Computed values

Formula & Symmetry & Case & Method & Calculated optical gap [eV] & lab value \\
\hline
BaCuSeF & P4/nmm & on the r2SCAN structure & r2SCAN with independent particles and HSE06's gap, where absorption reaches 1 per μm & 2.83 & band gap = 3.0 eV (optical measurement) \\